1. 2H-SiC (P63mc): GGA-PBE calculated smallest valence-to-conduction band gap at the same k-point 3.928 eV; vs expt.: SiC (cubic, F-43m): smallest direct gap = 6.0 eV (300 K)
2. rock-salt NbC (Fm-3m): GGA-PBE bulk modulus 304 GPa; vs expt.: bulk modulus = 300 GPa (room-temperature experiment of Brown et al. 1966)
3. ordered In0.75Ga0.25Se0.75S0.25 (P3m1, no. 156): DFT-LDA cell volume per atom 26.2 Å³ per atom
4. Ga2AlPAs2 (I-4m2, no. 119), +0.75% axial strain in the [100] direction: PBE0@PBE calculated smallest valence-to-conduction band gap at the same k-point 2.701 eV
5. MoTl6 intermetallic (Fm-3m, no. 225): RPBE near-Fermi-level density of states (DOS, window half-width ≈ 0.2 eV) 1.121 states/eV per atom
6. TaWS2Se2 (P3m1): r2SCAN+rVV10 unit-cell edge length a 3.311 Å, cell length c 12.71 Å, crystal density 8.072 g/cc, ⟨d_NN⟩ 2.479 Å, shortest W nearest-neighbour distance 2.430 Å, maximum distance from W to its first-shell neighbors 2.541 Å
7. HfSTe, ultrathin sheet, isotropic in-plane strain of +2.4%: PET-MAD-S 1.6 (machine-learned potential) lowest zone-center optical phonon frequency (negative if imaginary) 92.98 cm^-1
8. post-perovskite NaCoF3: GGA-PBEsol magnetic moment per atom 0.60 Bohr magnetons per atom
9. HfZr2SiO8 (Pm, no. 6): PBE0@PBE calculated VBM–CBM gap 5.52 eV
10. GeSi2N4 (R3m), -2.4% uniaxial strain along [1-100]: GGA-PBE CBM effective mass 0.37 m₀
11. titanium molybdenum nitride TiMoN2 (P-3m1, no. 164): RPBE bulk modulus 293 GPa
12. NaCl-type SrO: PET-OMat-S (machine-learned potential) cell volume per atom 17.6 Å³ per atom; vs expt.: volume = 17.19 Å³/atom (298 K, diffraction)
13. ordered Hf0.5Zr0.5O2 (P-4m2, no. 115): RPBE cell volume per atom 11.8 Å³ per atom
14. Ca2PI (R-3m, no. 166), -1.2% axial strain in the [11-20] direction: CHGNet 0.3.0 (machine-learned potential) strain energy per atom 0.469 meV/atom, axial stress under uniaxial loading (tensile positive) -0.398 GPa
15. 3R-CuInO2, biaxial ε_∥ = -3%, (0001) plane: GGA-PBEsol cell volume per atom 13.1 Å³ per atom; vs expt.: unstrained CuInO2 (R-3m): volume = 13.60 Å³/atom (diffraction)
16. α-Ga2O3 (R-3c, no. 167), biaxial ε_∥ = -2%, (0001) plane: GGA-PBEsol unit-cell edge length a 4.906 Å, cell length c 13.67 Å, crystal density 6.555 g/cc, ⟨d_NN⟩ 1.912 Å, shortest O nearest-neighbour distance 1.912 Å, maximum distance from O to its first-shell neighbors 2.063 Å; vs expt.: unstrained Ga2O3 (α (corundum type), R-3c): a = 4.979, c = 13.429 Å (297 K, X-ray diffraction); unstrained Ga2O3 (α, R-3c): density = 6.48 g/cm³ (293 K)